Computed values

## SbMnO3 in I4mm, No. 107
rev-vdW-DF2 results
mean atomic volume: 12.3 Å3/atom

## CuInSe in Cmme, No. 67
SevenNet-l3i5 (machine-learned potential) results
mean atomic volume: 32.1 Å3/atom
lab value: CuInSe (F-43m): volume 16.16 Å³/atom (diffraction)

## MnNa6Cl8 in Fm-3m, No. 225
PBE results
mean atomic volume: 24.1 Å3/atom
lab value: volume 23.59 Å³/atom (diffraction)

## Sr2SbNbO6 in P4/mmm, No. 123
PBE results
mean atomic volume: 14.7 Å3/atom